| crystal | symmetry | functional | remark | result | lab value |
|---|---|---|---|---|---|
| (101)-oriented BaCaSb3 surface | Pnna | r2SCAN meta-GGA | - | adsorption energy of intact NH3 (r²SCAN) -0.87 eV | - |
| quadruple perovskite YCu3Fe4O12 | Im-3 | r2SCAN meta-GGA | - | magnetic moment 0.7 μB/atom | - |
| Ba2PtCu | Amm2 | r2SCAN meta-GGA | - | shear modulus G 15 GPa; modulus of elasticity in tension 38 GPa | - |
| Nb5Al3 | I4/mcm | r²SCAN+rVV10 | - | bulk elastic modulus 166 GPa | - |
| BaCu2O2 | I41/amd | r²SCANh | - | mean atomic volume 16 Å3/atom | volume 16.48 Å³/atom (diffraction) |
| CaGd2O4 | Pnma | r²SCAN (on a learned potential's structures, which DFT didn't relax again where its forces were small, with any size correction from that potential's own relaxations) | here with no correction for the supercell's size | interstitial Cu migration barrier along the lowest-energy path 0.787 eV | - |
| Ag2GeTeO6 | R3 | HSE06 hybrid DFT | - | calculated min. direct gap 2.02 eV; calculated band gap in the presence of spin-orbit coupling 1.97 eV | - |
| molybdenum nickel boride | Immm | r²SCAN, quasi-harmonic to first order | - | direction-averaged linear expansion coefficient αL(300 K) computed with the r2SCAN functional 5.9 10⁻⁶/K; linear thermal expansivity α averaged from 300 K to 1000 K using the r2SCAN meta-GGA 7.1 10⁻⁶/K; mode-averaged Grüneisen parameter at 300 K calculated with the r²SCAN functional 1.73; αV BT (300 K, r²SCAN) 5.49 MPa/K | - |
| NaAlP2S6 | Fdd2 | r²SCAN+rVV10 | - | density ρ 2.23 g cm⁻³; signed distance to the hull of all other phases (positive above) -26 meV per atom; cohesive energy per atom 3.81 eV/atom | - |
| WC-type hafnium monosulfide | - | r²SCAN, with faces that a learned potential relaxed and DFT didn't | - | 5 nm particle formation energy from slabs optimized with a machine learning potential rather than DFT -1.423 eV/atom | - |
| (21-30)-oriented α-thallium surface | - | r²SCAN+rVV10 | - | specific surface energy 0.5 J/m² | Tl (phase not stated): mean surface energy 0.56 J/m² (553 K) |
| Ca5Pb2SnBr16 | Cm | HSEsol | - | mean atomic volume 35 Å3/atom | - |